Calculated properties

| compound | symmetry | case | theory | remark | result | expt. |
|---|---|---|---|---|---|---|
| Ga<sub>2</sub>SnTe | I-42d | - | GAM | - | softest optical mode frequency at q = 0 (negative if unstable) 50.51 cm-1 | - |
| BaNiZn | P6<sub>3</sub>/mmc | - | HSE06 hybrid DFT | doubtful: it includes the strain energy of another functional's geometry | formation energy per atom -0.07 eV/atom | - |
| Fe<sub>2</sub>CoSn | F-43m | - | BEEF-vdW | - | Θ<sub>D</sub> (elastic) 362.0 K | - |
| NaSr<sub>2</sub>AcTe<sub>2</sub>Se<sub>2</sub> | P2/m | +2% uniaxial strain along [010] | DFT (PBEsol) | - | strain energy E<sub>s</sub> 2.291 meV atom⁻¹; uniaxial normal stress (compression negative) 1.127 GPa | - |
| B2 ScPt | Pm-3m | - | DFT-LDA | - | volume 16.8 Å^3/atom | volume 17.48 Å³/atom (diffraction) |
| SrZnAsI | R-3m | - | rVV10 | - | softest optical mode frequency at q = 0 (negative if unstable) 21.53 cm-1 | - |
| TbRu2B2 | I4/mmm | - | SevenNet-l3i5 (machine-learned potential) | - | softest optical mode frequency at q = 0 (negative if unstable) 82.02 cm-1 | - |
| Nb<sub>2</sub>WC<sub>2</sub> | R3m | - | DFT (PBEsol) | - | formation energy per atom -0.45 eV/atom | - |